Computed values

[r2SCAN+D3(BJ)] KCN [Pmmn], +6.75% shear strain between [001] and [100]: lowest q = 0 optical phonon frequency ν_opt (minus sign if imaginary) = 52.21 cm⁻¹, mean clamped-ion dielectric constant = 2.049, polarization-averaged long-wavelength refractive index = 1.431 [experiment: unstrained KCN (Fm-3m): refractive index = 1.41 (single crystal, at 589 nm, 298 K)]
[r²SCAN] Ga2 Mg6 Sr1 [P4/mmm, tetragonal]: a-axis lattice constant = 4.548 Å, unit-cell parameter c = 10.22 Å, mass density = 2.930 g/cc, average nearest-neighbour interatomic distance = 2.892 Å, average distance from Ga to its 5 nearest neighbors = 2.733 Å
[MACE-MPA-0 (machine-learned potential)] silver gallium selenide [Pmn2₁, orthorhombic]: average volume per atom = 26.4 Å³/atom [experiment: AgGaSe2 (I-42d): volume = 24.42 Å³/atom (diffraction)]
[GGA-PBEsol] magnesium sulfide [P3m1, trigonal]: calculated min. direct gap = 3.311 eV
[M06] Al1 Ga1 In2 P4 [Cm, monoclinic]: calculated min. direct gap = 2.245 eV
[GGA-PBEsol] Be4 Na1 P3 [R-3m, rhombohedral], constrained to the NaBe₄As₃ lattice: calculated electronic band gap = 0.63 eV
[r²SCAN] Ag4 Eu1 Mg2 Sr5 [I4/mmm, tetragonal]: net spin moment = 0.64 μ_B/atom
[optB88-vdW] fct CoPt, uniaxial strain ε = -2% along [001]: net spin moment = 1.11 μ_B/atom [experiment: unstrained CoPt (P4/mmm): net moment = 1.2 μB/atom]
[PET-MAD-S 1.6 (machine-learned potential)] Fr4 Na4 Se1 Te3 [I4mm, tetragonal], uniaxial strain ε = +3% along [110] (remark: without LO-TO splitting): highest-frequency Γ mode without LO–TO splitting = 183 cm⁻¹
[rSCAN] Au1 Ba2 Zn1 [P3m1, trigonal]: average volume per atom = 41.9 Å³/atom
[r²SCAN] vacancy-ordered double perovskite rubidium hexachlorostannate: calculated electronic band gap = 3.05 eV [experiment: optical gap = 4.42 eV (powder, diffuse reflectance)]
[r2SCANh] Hg2SiSe4 [I-4]: calculated electronic band gap = 1.62 eV